Crystal; Space group; Method; Atomic volume [Å³ per atom]; experiment
BeB3O5F; P1; PBE; 8.2; -
LiAgMgS2; P2/m; PBE; 20.8; -
Rb2PbCl6; Fm-3m; r2SCAN; 30.3; volume 29.43 Å³/atom (diffraction)
CrNbCl2F4; C2/c; r²SCAN+U; 22.5; -